First-principles data

calcite-type scandium orthoborate [R-3c], temperature: 300 by r²SCAN -> phonon thermal conductivity along the c axis at 300 K from r2SCAN Boltzmann transport calculations 17.13 W/m·K, r2SCAN lattice thermal conductivity to linear CTE ratio κ<sub>L</sub>/α at 300 K 3.61 MW/m [measured: thermal conductivity 23 W/(m K) (along c, 300 K, absolute steady-state longitudinal heat flow)]